DFT results

With PET-MAD-S 1.6 (machine-learned potential), we obtain for AgCuCl2 [R-3m] (remark: without LO-TO splitting) a highest-frequency Γ mode without LO–TO splitting of 223 cm-1.
Calculations on HgCdSeTe [R3m] with PET-MAD-S 1.6+D3(BJ) (machine-learned potential) (remark: without LO-TO splitting) yield a highest-frequency Γ mode without LO–TO splitting of 163 cm-1.
Calculations on LiInCl4 [R-3m] (at 6 GPa) with PET-OMAD-S (machine-learned potential) (remark: without LO-TO splitting) yield a highest-frequency Γ mode without LO–TO splitting of 404 cm-1.
Calculations on ordered AlP0.5Sb0.5 [R3m] (+3.6% shear strain between [1-100] and [11-20]) with r2SCAN meta-GGA (remark: without LO-TO splitting) yield a highest-frequency Γ mode without LO–TO splitting of 419 cm-1.
Calculations on ordered Si0.5Ge0.5 [Ama2] (+0.8% uniaxial strain along [100]) with Tersoff (force field) (remark: without LO-TO splitting) yield a highest-frequency Γ mode without LO–TO splitting of 494 cm-1. Measurements on Si0.5Ge0.5 (diamond-type random alloy, Fd-3m) find a highest zone-centre phonon of 490 cm⁻¹ (film, 300 K, Raman scattering).
With GGA-PBEsol, we obtain for SnSiC2 [P-4m2] (+3% biaxial strain in the (110) plane) (remark: without LO-TO splitting) a highest-frequency Γ mode without LO–TO splitting of 680 cm-1.
Calculations on In6As5Sb [P3m1] with GFN1-xTB (tight binding) (remark: without LO-TO splitting) yield a highest-frequency Γ mode without LO–TO splitting of 237 cm-1.
With DFT-LDA, we obtain for CuAu-ordered Al0.5Ga0.5N (remark: without LO-TO splitting) a highest-frequency Γ mode without LO–TO splitting of 705 cm-1.
Calculations on Li2MgGa [P63/mmc] with GGA-PBEsol (remark: without LO-TO splitting) yield a highest-frequency Γ mode without LO–TO splitting of 386 cm-1.
Calculations on HfZrSn2O8 [Pmmm] with r2SCAN meta-GGA (remark: without LO-TO splitting) yield a highest-frequency Γ mode without LO–TO splitting of 794 cm-1.
With vdW-DF2, we obtain for ordered CdSe0.5Te0.5 [R3m] (-1.5% biaxial strain in the (0001) plane) (remark: without LO-TO splitting) a highest-frequency Γ mode without LO–TO splitting of 160 cm-1.
With Stillinger-Weber (force field), we obtain for Cd6Se3TeS2 [P2] (remark: without LO-TO splitting) a highest-frequency Γ mode without LO–TO splitting of 317 cm-1.
With Stillinger-Weber (force field), we obtain for CdHgSSe [R3m] (-1% uniaxial strain along [0001]) (remark: without LO-TO splitting) a highest-frequency Γ mode without LO–TO splitting of 346 cm-1.
Calculations on La2TiBiO6 [R3] with MACE-MPA-0+D3(BJ) (machine-learned potential) (remark: without LO-TO splitting) yield a highest-frequency Γ mode without LO–TO splitting of 633 cm-1.
With GGA-PBE, we obtain for GeSb2Se4 [I-4m2] (remark: without LO-TO splitting) a highest-frequency Γ mode without LO–TO splitting of 129 cm-1.
With r2SCAN meta-GGA, we obtain for PbSn [R-3m] (+3% biaxial strain in the (10-10) plane) (remark: without LO-TO splitting) a highest-frequency Γ mode without LO–TO splitting of 52 cm-1.
Calculations on Cu2AuAl [F-43m] with GGA-PBEsol (remark: without LO-TO splitting) yield a highest-frequency Γ mode without LO–TO splitting of 261 cm-1.
With GGA-PBEsol, we obtain for witherite (barium carbonate) [Pnma] (remark: without LO-TO splitting) a highest-frequency Γ mode without LO–TO splitting of 1506 cm-1. Experiment gives it a highest zone-centre phonon of 1520 cm⁻¹ (unpolarised Raman).
With PET-OMat-S (machine-learned potential), we obtain for BaNi2GePb [I4mm] (remark: without LO-TO splitting) a highest-frequency Γ mode without LO–TO splitting of 245 cm-1.
With revPBE, we obtain for Cu3Au-type Pd3Sn (remark: without LO-TO splitting) a highest-frequency Γ mode without LO–TO splitting of 181 cm-1.
Calculations on rock-salt CsF [Fm-3m] with GGA-PBEsol (remark: without LO-TO splitting) yield a highest-frequency Γ mode without LO–TO splitting of 119 cm-1. Experiment gives CsF (Fm-3m) a highest zone-centre phonon of 127 cm⁻¹ (film, far-infrared transmission).
With GGA-PBE, we obtain for Heusler ScAg2In (remark: without LO-TO splitting) a highest-frequency Γ mode without LO–TO splitting of 192 cm-1.
Calculations on ordered Al0.75Ga0.25P [P-43m] with GGA-PBEsol (remark: without LO-TO splitting) yield a highest-frequency Γ mode without LO–TO splitting of 434 cm-1.
Calculations on orthorhombic silicon diselenide (+0.75% biaxial strain in the (001) plane) with CHGNet 0.3.0+D3(BJ) (machine-learned potential) (remark: without LO-TO splitting) yield a highest-frequency Γ mode without LO–TO splitting of 413 cm-1. When unstrained SiSe2 (bulk chain structure of edge-sharing tetrahedra, Ibam) is measured, the highest zone-centre phonon is 515 cm⁻¹ (Raman).
Calculations on MoCSi [I4mm] with GGA-PBEsol (remark: without LO-TO splitting) yield a highest-frequency Γ mode without LO–TO splitting of 467 cm-1.
Calculations on hexagonal-diamond germanium (-2% biaxial strain in the (0001) plane) with GFN1-xTB (tight binding) (remark: without LO-TO splitting) yield a highest-frequency Γ mode without LO–TO splitting of 249 cm-1. When unstrained Ge (4-layer polytype, P63/mmc) is measured, the highest zone-centre phonon is 299 cm⁻¹ (powder, Raman).
With GGA-PBE, we obtain for mercury telluride (HgTe) [F-43m] (remark: without LO-TO splitting) a highest-frequency Γ mode without LO–TO splitting of 98 cm-1. As measured, HgTe (zinc blende, F-43m) has a highest zone-centre phonon of 116 cm⁻¹ (film, 1.5 K, resonant Raman scattering).
Calculations on tantalum nitride (TaN) [P6_3/mmc] with MACE-MPA-0 (machine-learned potential) (remark: without LO-TO splitting) yield a highest-frequency Γ mode without LO–TO splitting of 622 cm-1.
Calculations on 2H-WSe2 [P63/mmc] with DFT-LDA (remark: without LO-TO splitting) yield a highest-frequency Γ mode without LO–TO splitting of 311 cm-1. Experimentally, WSe2 (P63/mmc) has a highest zone-centre phonon of 310 cm⁻¹ (resonant Raman scattering).
Calculations on ordered Si0.1Ge0.9 [Cm] with PET-OMAD-S (machine-learned potential) (remark: without LO-TO splitting) yield a highest-frequency Γ mode without LO–TO splitting of 375 cm-1.
Calculations on YScGaN3 [P3m1] with PET-OMAD-S (machine-learned potential) (remark: without LO-TO splitting) yield a highest-frequency Γ mode without LO–TO splitting of 627 cm-1.
Calculations on Ba4Y2ScSbSe10 [Cm] with PET-OMat-S (machine-learned potential) (remark: without LO-TO splitting) yield a highest-frequency Γ mode without LO–TO splitting of 300 cm-1.